r2SCAN meta-GGA predicts that LiBr (space group P4_2/mnm, no. 136) has a volume of 26 Å^3/atom. Experiment gives LiBr (Fm-3m) a volume of 20.81 Å³/atom (diffraction). r2SCAN meta-GGA predicts that A15 Fe (space group Pm-3n) has a volume of 12 Å^3/atom. When Fe (Im-3m) is measured, the volume is 11.76 Å³/atom (298 K, diffraction). r2SCAN meta-GGA predicts that Ni2Co2Fe3Mn (space group C222, no. 21) (remark: doubtful: it relaxed to a cell whose proportions differ from the given one's by over 8%) has a volume of 12 Å^3/atom. r2SCAN meta-GGA predicts that Mg3ZnSeTe3 (space group R3m) has a volume of 31 Å^3/atom. DFT-LDA predicts that GaTiLaGe2 (space group I-4m2, no. 119) has a volume of 19 Å^3/atom. r2SCAN meta-GGA predicts that NaCd2InS4 (space group I-42m) has a volume of 26 Å^3/atom. DFT (PBEsol) gives SnAg2 (space group P-1, no. 2) a volume of 19 Å^3/atom. OFR2 gives Cd2NiCo (space group P4/mmm, no. 123) a volume of 14 Å^3/atom. HSE06 hybrid DFT gives MoTi5N6 (space group P-3m1, no. 164) a volume of 9 Å^3/atom. BEEF-vdW predicts that GaNiIrLi (space group Imm2, no. 44) has a volume of 13 Å^3/atom. HSE06+D3(BJ) gives TiZrTe4 (space group P2/m, no. 10) (ε_biax = -1.2% in the (100) plane) a volume of 26 Å^3/atom. r2SCAN meta-GGA gives CdGeN2 (space group I-42d, no. 122) a volume of 13 Å^3/atom. r²SCAN+D3(BJ) predicts that 1T-NbTe2 has a volume of 27 Å^3/atom. Measurements on NbTe2 (C2/m) find a volume of 26.20 Å³/atom (diffraction). PET-MAD-S 1.6+D3(BJ) (machine-learned potential) gives CdZn2MgSTe3 (space group Pm, no. 6) a volume of 28 Å^3/atom. rSCAN predicts that TaV2Si2 (space group P4/mbm, no. 127) has a volume of 14 Å^3/atom. Tersoff (force field) predicts that GeSi3 (space group Cmcm, no. 63) (ε_biax = -0.75% in the (001) plane) has a volume of 20 Å^3/atom. rev-vdW-DF2 gives GaCu2BS4 (space group I-4, no. 82) (uniaxially strained by +4.5% along [100]) a volume of 17 Å^3/atom. DFT (PBEsol) gives In5AsSb4 (space group I-4m2, no. 119) a volume of 33 Å^3/atom. PET-OMat-S (machine-learned potential) gives Ga3BN2P2 (space group Pm) a volume of 14 Å^3/atom. vdW-DF2 gives Nb2GaC (space group R3m) a volume of 15 Å^3/atom. r2SCAN meta-GGA predicts that In2ScLaO6 (space group R-3, no. 148) (uniaxially strained by +1.6% along [11-20]) has a volume of 15 Å^3/atom. DFT (PBEsol) gives Al4RhRu3 (space group Cmmm, no. 65) a volume of 13 Å^3/atom. r2SCAN meta-GGA gives GaIn2Cu3O6 (space group C2/m, no. 12) a volume of 13 Å^3/atom. DFT (PBEsol) predicts that LaTiNi2Ge2 (space group P-3m1) has a volume of 17 Å^3/atom. SevenNet-0+D3(BJ) (machine-learned potential) gives GaCl3 (space group P-1, no. 2) a volume of 30 Å^3/atom. In experiments on GaCl3 (C2/m), the volume is 29.31 Å³/atom (diffraction). r2SCAN meta-GGA gives Sn4SSeTe2 (space group R-3m, no. 166) a volume of 29 Å^3/atom. DFT (PBEsol) gives Zn4CaSeTe4 (space group Imm2, no. 44) a volume of 29 Å^3/atom. HSE06 hybrid DFT gives HfTiZn4 (space group Pmmm) a volume of 16 Å^3/atom. MS-B86bl predicts that Ni4CaSiP2 (space group P4/mmm, no. 123) has a volume of 13 Å^3/atom. Stillinger-Weber (force field) predicts that Zn7S6Te (space group Imm2, no. 44) has a volume of 21 Å^3/atom. optB86b-vdW gives LaNbO4 (space group I41/a) (+1.6% biaxial strain in the (001) plane) a volume of 14 Å^3/atom. Experiment gives unstrained LaNbO4 (C2/c) a volume of 13.95 Å³/atom (diffraction). DFT (PBEsol) gives Pt3Ir5 (space group P4/mmm, no. 123) a volume of 14 Å^3/atom.